r²SCAN predicts that cubic NaS (space group Pm-3m, no. 221) (pressure: 6 GPa) has a density of 2.699 g/cm³, a mean distance to the nearest neighbour of 2.802 Å and a shortest distance from Na to another atom of 2.802 Å. In experiments on NaS (α, Na2O2 type, P-62m) at ambient pressure, the density is 2.01 g/cm³.
LDA predicts that B1 LaAs has a shear modulus (Hill average) of 46.51 GPa, a Young's modulus (Hill average) of 116.1 GPa, an elastic constant C11 of 184.4 GPa, an elastic constant C12 of 22.96 GPa and an elastic constant C44 of 31.60 GPa.
GGA-PBEsol predicts that a 2D sheet of WSeTe (+3% equibiaxial in-plane strain) (remark: doubtful) has an ionization potential of 4.8 eV.
PET-OMat-S+D3(BJ) (machine-learned potential) predicts that CdCl2-type CdBr2 (space group R-3m) has a volume of 29 Å³ per atom.
MACE-MPA-0 (machine-learned potential) gives monoclinic ordered Mg0.5Zn0.5O (space group C2, no. 5) (+1.5% axial strain in the [010] direction) an energy relative to the unstrained cell of 0.565 meV/atom and a uniaxial stress, positive in tension of 1.008 GPa.
CHGNet 0.3.0 (machine-learned potential) predicts that hexagonal Na2S (space group P63/mmc, no. 194) (pressure: 8 GPa) has a volume of 17 Å³ per atom. Experiment gives Na2S (Fm-3m) at ambient pressure a volume of 23.39 Å³/atom (diffraction).
r²SCAN predicts that FeB-type TiSi (space group Pnma) (+1.6% uniaxial strain along [010]) has a density of states within about 0.2 eV of the Fermi level of 0.275 states/eV per atom, an energy relative to the unstrained cell of 2.467 meV/atom and a uniaxial stress, positive in tension of 3.606 GPa.
GGA-PBE gives rhombohedral BiLiO3 (space group R-3c, no. 167) (lattice parameters set to LiNbO3 values) a computed smallest direct gap of 1.201 eV. In experiments on unstrained BiLiO3 (Pccn), the optical gap is 1.7 eV (diffuse reflectance).
GGA-PBE gives tetragonal NbScSr2O6 (space group P4/mmm, no. 123) (remark: doubtful) a hole mass (harmonic mean over directions) of 1.443 m_e.
GGA-PBEsol predicts that InGaPAs (space group P3m1) has a lattice constant a of 4.056 Å, a lattice constant c of 6.743 Å, a density of 5.021 g/cm³ and a mean distance to the nearest neighbour of 2.472 Å.
GGA-PBE predicts that MgZn3Sn2Si2N8 (space group C2) has a lattice constant a of 6.602 Å, a lattice constant b of 8.964 Å, a lattice constant c of 6.602 Å, a density of 5.322 g/cm³, a mean distance to the nearest neighbour of 1.885 Å and a β of the conventional cell of 90.00 °.
SevenNet-0+D3(BJ) (machine-learned potential) gives cubic TaNaO3 (-3% axial strain in the [001] direction) a lowest optical phonon at the zone centre (negative if imaginary) of -126.5 cm⁻¹.
GGA-PBEsol predicts that triclinic CoY6Br10 (space group P-1, no. 2) (-2% axial strain in the [100] direction) (remark: doubtful: the cells may differ in a second way, such as a distortion that only some of them made, so their differences needn't come from the stated change) has a net moment of 0.0 μB per atom.
GGA-PBEsol predicts that rock salt GeTe has a lattice constant a of 5.903 Å, a density of 6.465 g/cm³ and a mean distance to the nearest neighbour of 2.952 Å. In the lab, GeTe (Fm-3m) shows a = 6.012 Å (β, cubic) and a density of 6.19 g/cm³ (β, cubic).
GGA-PBEsol predicts that tetragonal PbTlClI2 (space group P4/mmm, no. 123) (pressure: 4.5 GPa) has a change in volume of -14.07 %.
GGA-PBEsol predicts that MgHgZn3S5 (space group R3m) has a volume of 21 Å³ per atom.
r²SCAN gives cubic ordered NaIn0.5Al0.5 (space group F-43m, no. 216) a volume of 22 Å³ per atom.
rev-vdW-DF2 predicts that monoclinic PdCl2 (space group C2/m, no. 12) (lattice parameters set to CuCl2 values) has a lowest optical phonon at the zone centre (negative if imaginary) of 74.98 cm⁻¹.
LDA predicts that Mn3Ge (space group P63/mmc) (remark: doubtful: it includes the strain energy of another functional's geometry) has an energy of formation of 0.0 eV per atom.
HSE gives orthorhombic GeS (space group Pnma, no. 62) a computed smallest direct gap of 2.021 eV. Experimentally, it has a smallest direct gap of 1.6 eV (single crystal, room-temperature absorption).
r²SCAN gives monoclinic Hf3NbO8 (space group P2/m, no. 10) ([010] axis strained by +3%, remaining dimensions unchanged) (remark: doubtful) a density of states within about 0.4 eV of the Fermi level of 0.265 states/eV per atom.
PBE0 predicts that rhombohedral InScO3 (space group R32, no. 155) (+1% biaxial strain parallel to (0001)) has a computed band gap of 5.1 eV.
GGA-PBE predicts that rhombohedral AlInCdO4 (space group R3m, no. 160) (pressure: 4.5 GPa) has a lattice constant a of 3.323 Å, a lattice constant c of 27.11 Å, a density of 6.115 g/cm³, a mean distance to the nearest neighbour of 2.000 Å, a shortest distance from O to its first shell of neighbours of 1.843 Å and a longest distance from O to its first shell of neighbours of 2.217 Å.
SCAN predicts that a 2D sheet of Sn2TiS3Se3 has a computed smallest direct gap of 0.870 eV.